- Ni2YB2C in I4/mmm: vdW-DF2 c33 230 GPa, c44 52.9 GPa, c66 102 GPa; vs measured: C33 256.1 GPa (77 K, ultrasonic phase method), C44 67 GPa (300 K, time of flight), C66 142 GPa (300 K, ultrasound)
- A15 V3Si: optB88-vdW c33 226 GPa, c44 60.7 GPa, c66 60.7 GPa; vs measured: C44 81 GPa (A15)
- CaWO4 in I41/a: vdW-DF3-opt2 c33 131 GPa, c44 32.4 GPa, c66 38.6 GPa; vs measured: C33 125 GPa (scheelite, single crystal, 298 K), C44 33.609 GPa (single crystal), C66 40.3 GPa (1.5 K, ultrasound velocities)
- diaspore (AlO2H): DFT-r2SCAN c33 256 GPa, c44 99.6 GPa, c66 132 GPa
- Ba2YCu4O8 in Cmmm: r2SCAN0 c33 218 GPa, c44 8.8 GPa, c66 64.1 GPa
- Na3Li(SO4)2·6H2O in R3c: optB88-vdW c33 59.8 GPa, c44 15.1 GPa, c66 17.8 GPa
- Cu3YBa2O7 in Pmmm: optB86b-vdW c33 167 GPa, c44 53.8 GPa, c66 87.7 GPa
- Mo2BC in Cmcm: DFT-HSE06 c33 636 GPa, c44 194 GPa, c66 204 GPa
- perovskite TiYO3 in Pnma: r2SCAN+D3 c33 300 GPa, c44 77.6 GPa, c66 102 GPa
- alpha-Bi: r2SCAN0 c33 21.4 GPa, c44 14.8 GPa, c66 28.0 GPa; vs measured: C33 38.1 GPa (301 K), C44 11.5 GPa (at 290 K, by ultrasonic pulse echo overlap, on a single crystal), C66 19.41 GPa (290 K, ultrasonic pulse echo)
- Be2SiO4 in R-3: vdW-DF3-opt2 c33 383 GPa, c44 84.1 GPa, c66 88.8 GPa; vs measured: C33 391 GPa, C44 91.4 GPa
- RhAs3 in Im-3: DFT-r2SCAN c33 248 GPa, c44 79.5 GPa, c66 79.5 GPa
- half-Heusler CoZrSb: r2SCAN+D4 c33 299 GPa, c44 74.3 GPa, c66 74.3 GPa
- Bi12SiO20 in I23: PBE+D3 c33 126 GPa, c44 26.1 GPa, c66 26.1 GPa; vs measured: C44 25 GPa (cubic, single crystal)
- ferroelectric NaNO2: revPBE c33 44.4 GPa, c44 10.6 GPa, c66 8.2 GPa
- cubic RbBH4 in F-43m: revTPSS c33 27.6 GPa, c44 5.7 GPa, c66 5.7 GPa
- post-perovskite PtCaO3: PBE+D3 c33 312 GPa, c44 66.4 GPa, c66 85.2 GPa
- Sn3Ce in Pm-3m: DFT-PBEsol c33 105 GPa, c44 46.4 GPa, c66 46.4 GPa
- alpha-Cr: MS2 c33 396 GPa, c44 126 GPa, c66 126 GPa; vs measured: C44 100 GPa (bcc, single crystal, 300 K, adiabatic)
- cubic Y2O3 in Ia-3: LAK c33 219 GPa, c44 74.3 GPa, c66 74.3 GPa; vs measured: C44 74.6 GPa (cubic)
- hexagonal CrH: vdW-DF2 c33 394 GPa, c44 152 GPa, c66 111 GPa
- C16 NiZr2: revPBE+D3 c33 181 GPa, c44 31.1 GPa, c66 11.5 GPa; vs measured: C33 144.8 GPa (single crystal, 293 K), C44 23.99 GPa (single crystal, 293 K), C66 9.66 GPa (single crystal, 293 K)
- hcp Cd in P63/mmc: r2SCAN+D4 c33 43.2 GPa, c44 17.8 GPa, c66 42.0 GPa; vs measured: C33 51.3 GPa (hexagonal, single crystal, 293 K, isothermal), C44 19.9 GPa (at 300 K, by ultrasonic pulse-echo, on a single crystal), C66 37.74 GPa (single crystal, 300 K)
- wurtzite CdSe: vdW-DF-cx c33 79.2 GPa, c44 11.3 GPa, c66 12.3 GPa; vs measured: C33 83.6 GPa (hexagonal), C44 13.15 GPa (single crystal, 300 K), C66 14.4 GPa (wurtzite, single crystal)
- zircon-type VTbO4: revPBE c33 282 GPa, c44 43.0 GPa, c66 17.8 GPa; vs measured: C66 13.1 GPa
- A15 Mo3Si: DFT-PBE c33 466 GPa, c44 111 GPa, c66 111 GPa; vs measured: C44 130 GPa (single crystal, nanoindentation)
- In5RhCe in P4/mmm: optB88-vdW c33 116 GPa, c44 39.4 GPa, c66 36.1 GPa; vs measured: C33 141.4 GPa (tetragonal HoCoGa5 type, single crystal, 300 K, resonant ultrasound spectroscopy), C44 43.4 GPa (tetragonal HoCoGa5 type, single crystal, 300 K, resonant ultrasound spectroscopy), C66 41.8 GPa (tetragonal HoCoGa5 type, single crystal, 300 K, resonant ultrasound spectroscopy)
- chalcopyrite ZnSnAs2 in I-42d: DFT (LDA) c33 97.7 GPa, c44 45.8 GPa, c66 46.0 GPa
- cubic CdF2: HSEsol c33 198 GPa, c44 23.9 GPa, c66 23.9 GPa; vs measured: C44 21.75 GPa (fluorite, single crystal, 300 K, ultrasonic)
- CsCl-type AlFe: r2SCAN+rVV10 c33 271 GPa, c44 112 GPa, c66 150 GPa
- spinel Co3O4: B3LYP c33 314 GPa, c44 121 GPa, c66 121 GPa
- Ti2CS in P63/mmc: RPBE c33 336 GPa, c44 147 GPa, c66 112 GPa